As2Ga3InSb2 in Pm by DFT-PBEsol => Voigt–Reuss–Hill shear modulus 30.20 GPa, aggregate Young's modulus Y (VRH) 76.71 GPa, Poisson's ratio (Hill) 0.270, calculated Vickers hardness (empirical relation) 4.561 GPa, aggregate compressional wave velocity VP 4.160 km/s, isotropic aggregate VS 2.335 km/s
Al4RuTi in Amm2 by SevenNet-l3i5 (machine-learned potential) => K0 116 GPa
Cd2Ga2O5 in R3m, fixed Cd2In2O5 cell by DFT-HSE06 => computed direct gap Eg,dir 1.295 eV
Co5Ti4W in P4/mmm by DFT-r2SCAN => near-Fermi-level density of states (DOS, window half-width ≈ 0.2 eV) 0.659 states/eV per atom, maximum spin magnetic moment on a single atom 1.363 Bohr magnetons
AuCa2Pd in P4/mmm by BLYP => near-Fermi-level density of states (DOS, window half-width ≈ 0.2 eV) 0.436 states/eV per atom, mean magnitude of the group velocity on the Fermi surface 6.759 10⁵ m/s, Voigt–Reuss–Hill shear modulus 26.33 GPa, aggregate Young's modulus Y (VRH) 67.70 GPa, single-crystal elastic constant C11 87.42 GPa, single-crystal elastic constant C12 34.66 GPa
CoSb3 in Im-3, at 1.5 GPa by DFT-HSE06 => computed direct gap Eg,dir 0.844 eV; vs experimental value: CoSb3 (Im-3): band gap 0.04 eV (from Shubnikov-de Haas data, p-type)
In3N7Sc4 in R3m by DFT-r2SCAN => V/N 11.9 A^3/atom
AlCu in I41/amd by PET-OMAD-S (machine-learned potential) => formation enthalpy -0.15 eV/atom; vs experimental value: AlCu (C2/m): formation enthalpy -9.5 kcal/mol (298 K)
MnNbRu2 in P4/mmm by optB86b-vdW => near-Fermi-level density of states (DOS, window half-width ≈ 0.2 eV) 0.566 states/eV per atom, mean magnitude of the group velocity on the Fermi surface 3.761 10⁵ m/s, spin polarization near the Fermi level 43.80 %, maximum spin magnetic moment on a single atom 3.279 Bohr magnetons
1T-Se2Ta, +2% strain along the [1-100] axis, no transverse cell relaxation by r2SCAN+D3(BJ) => near-Fermi-level density of states (DOS, window half-width ≈ 0.2 eV) 0.548 states/eV per atom, mean magnitude of the group velocity on the Fermi surface 5.014 10⁵ m/s, strain-induced change in total energy 3.934 meV per atom, uniaxial stress (+ tensile, − compressive) 2.661 GPa
AgO3Se in P-1 by rVV10 => Voigt–Reuss–Hill shear modulus 9.12 GPa, aggregate Young's modulus Y (VRH) 24.85 GPa, Poisson's ratio (Hill) 0.362
MoSe4Zr in C2/m by r2SCAN+rVV10 => near-Fermi-level density of states (DOS, window half-width ≈ 0.2 eV) 0.294 states/eV per atom, spin polarization near the Fermi level 88.91 %, maximum spin magnetic moment on a single atom 1.739 Bohr magnetons
AlPdRhZn in P4mm, at 3 GPa by DFT-r2SCAN => dilatation ΔV/V -1.567 %
Ba2CsI6Tl in R3 by DFT-PBEsol => direction-averaged hole mass mh (harmonic mean) 2.497 m0, Voigt–Reuss–Hill shear modulus 2.61 GPa, aggregate Young's modulus Y (VRH) 7.31 GPa, single-crystal elastic constant C11 17.77 GPa, single-crystal elastic constant C12 12.93 GPa
BaPd6Sn3Sr2 in C2/m by DFT-r2SCAN => formation enthalpy -0.73 eV/atom
Hf2TaVC4 in Cmmm, on the lattice of Hf2TaNbC4 by DFT-r2SCAN => avg. NN distance rNN 2.267 Å, mean V-site bond distance (CN = 6) 2.264 Å
GaNiTa in F-43m by SevenNet-l3i5 (machine-learned potential) => V/N 15.6 A^3/atom
CuIrTa in Imm2 by SOGGA (remark: doubtful: it includes the strain energy of another functional's geometry) => formation enthalpy -0.33 eV/atom
TaRuIrCo in Pmmm by DFT-r2SCAN => unit-cell parameter a 3.769 Å, lattice parameter b 3.802 Å, unit cell dimension c 3.855 Å, density ρ 16.03 g/cm^3, avg. NN distance rNN 2.677 Å
In5Ga2P5As2 in R3m, at 2 GPa by DFT-HSE06 => V/N 24.3 A^3/atom
C2SiTi2V in P-6m2 by DFT-HSE06 => formation enthalpy -0.88 eV/atom
AlGa2N2P in Imm2 by B1WC => computed direct gap Eg,dir 1.230 eV
B2O6SnTi in R-3 by r2SCAN+rVV10 => direction-averaged hole mass mh (harmonic mean) 1.077 m0
ZrTa2MoSi2 in Cm by WC => computed bandgap 0.00 eV
CdS2SeZn2 in C222, ε_biax = +1.5% in the (001) plane by DFT-HSE06 => lowest ω_opt(Γ) (< 0 if imaginary) 35.93 cm-1
Ti4CN3 in Pmmm by r2SCAN+SOC => near-Fermi-level density of states (DOS, window half-width ≈ 0.2 eV) 0.387 states/eV per atom
Ga2NSc6 in Fm-3m, ε_biax = -0.5% in the (001) plane by PET-OMat-S (machine-learned potential) => V/N 18.9 A^3/atom
CdZn4Se2Te3 in R3m by Stillinger-Weber (force field) => lowest ω_opt(Γ) (< 0 if imaginary) 37.33 cm-1
CGeSi10 in P3m1, ε_biax = +0.75% in the (11-20) plane by MACE-MPA-0 (machine-learned potential) => lowest ω_opt(Γ) (< 0 if imaginary) 58.57 cm-1
Ag10SiGe in Imm2 by DFT-HSE06 => near-Fermi-level density of states (DOS, window half-width ≈ 0.4 eV) 0.290 states/eV per atom, mixing enthalpy with respect to P-62m Ag5Si and P-62m Ag5Ge 0.557 meV per atom
AuInTe2 in P1, ε_biax = -1.6% in the (001) plane by DFT-r2SCAN => V/N 32.0 A^3/atom
MnP-type PtGe in Pnma, +1.5% biaxial strain in the (100) plane by vdW-DF2 => V/N 19.4 A^3/atom; vs experimental value: unstrained PtGe (Pnma): volume 16.08 Å³/atom (diffraction)